{"formula": "LaB6", "sg": "Pm-3m", "experiment": "Young's modulus = 400 GPa, Poisson's ratio = 0.2, C11 = 474 GPa (single crystal, 200 K, ultrasonic), C12 = 18.2 GPa (single crystal, 300 K, sound velocity)", "xc": "B3LYP", "isotropic modulus of rigidity [GPa]": 128, "isotropic Young's modulus [GPa]": 309, "Poisson's ratio of a randomly oriented polycrystal": 0.206, "second-order elastic constant C11 [GPa]": 470, "second-order elastic constant C12 [GPa]": 27.9, "second-order elastic constant C13 [GPa]": 27.9}
{"formula": "TiS3 (titanium trisulphide)", "sg": "P21/m, no. 11", "case": "on the r2SCAN+rVV10 structure", "experiment": "band gap = 0.9 eV (77 K, photocurrent spectroscopy)", "xc": "r2SCANh", "computed E_g^dir [eV]": 1.09}
{"formula": "B5CdK3O10", "sg": "P21/c, no. 14", "experiment": "volume = 13.75 Å³/atom (296 K, diffraction)", "xc": "DFT-PBE", "remark": "it relaxed far from the starting structure", "V/N [Å³ per atom]": 15.0}
{"formula": "trigonal elemental selenium", "experiment": "a = 4.35, c = 4.95 Å (hexagonal, X-ray diffraction)", "xc": "r2SCANh", "length of lattice vector a [Å]": 4.587, "unit-cell parameter c [Å]": 4.938}
{"formula": "ZnSe (zinc monoselenide)", "experiment": "zone-centre TO phonon = 206 cm⁻¹ (zincblende, 300 K)", "xc": "r2SCAN+D4", "TO phonon frequency at Γ [1/cm]": 208}
{"formula": "C15 LuRh2", "sg": "Fd-3m", "xc": "r2SCAN0", "magnetization M [Bohr magnetons per atom]": 0.00}
{"formula": "spinel CdCr2S4", "sg": "Fd-3m", "experiment": "static permittivity = 9.66 (spinel, 79 K)", "xc": "HSE06+D3", "remark": "D3 may have made this false", "total (electronic + ionic) dielectric constant": 9.9}
{"formula": "Ba3Er2P4S16", "sg": "Pbcn, no. 60", "xc": "LAK", "formation energy [eV/atom]": -1.38}
{"formula": "rock-salt RbCl", "sg": "Fm-3m", "experiment": "static permittivity = 4.89 (290 K)", "xc": "BLYP", "total (electronic + ionic) dielectric constant": 5.9}
{"formula": "olivine lithium iron(II) phosphate", "xc": "HSEsol", "high-frequency dielectric constant": 2.97}
{"formula": "CsMnBr3 (caesium manganese bromide)", "sg": "P63/mmc, no. 194", "xc": "HSE06+D3", "bulk modulus K [GPa]": 17}
{"formula": "AlB2-type manganese diboride", "sg": "P6/mmm, no. 191", "experiment": "volume = 7.92 Å³/atom (diffraction)", "xc": "BEEF-vdW", "V/N [Å³ per atom]": 7.7}